GFN1-xTB (tight binding) run on platinum(IV) sulfide (P3̄m1), +2% biaxial strain in the (0001) plane (remark: without LO-TO splitting) finished: highest zone-center phonon frequency = 276 cm-1; vs expt.: PtS2 (P-3m1): highest zone-centre phonon 343 cm⁻¹ (film, Raman)
PET-OMat-S (machine-learned potential) run on AuCoSn₂ (Imm2) (remark: without LO-TO splitting) finished: highest zone-center phonon frequency = 213 cm-1
PET-MAD-S 1.6 (machine-learned potential) run on ordered CdS₀.₇₅Te₀.₂₅ (P3m1) (remark: without LO-TO splitting) finished: highest zone-center phonon frequency = 291 cm-1
PET-OMat-S (machine-learned potential) run on B₃N₂P (P3m1) (remark: without LO-TO splitting) finished: highest zone-center phonon frequency = 1175 cm-1
DFT-PBEsol run on Rb₂NaBiF₆ (P4/mmm), on the lattice of Cs2NaBiF6 (remark: without LO-TO splitting) finished: highest zone-center phonon frequency = 421 cm-1
SevenNet-l3i5 (machine-learned potential) run on tin(IV) selenide, 2D sheet (remark: without LO-TO splitting) finished: highest zone-center phonon frequency = 192 cm-1
DFT-r2SCAN run on ThPb₃ (Pm3̄m) (remark: without LO-TO splitting) finished: highest zone-center phonon frequency = 103 cm-1
DFT-PBEsol run on CdSc₂O₄ (Fd3̄m) (remark: without LO-TO splitting) finished: highest zone-center phonon frequency = 625 cm-1